Simulation summary

compound  symmetry  case  method  E_vac − E_CBM [eV]  measured
zinc-blende GaP  F-43m  (110) surface, 11.5 Å film  r2SCAN  4.19  electron affinity = 3.74 eV ((110) face, photoemission ionisation energy less the band gap)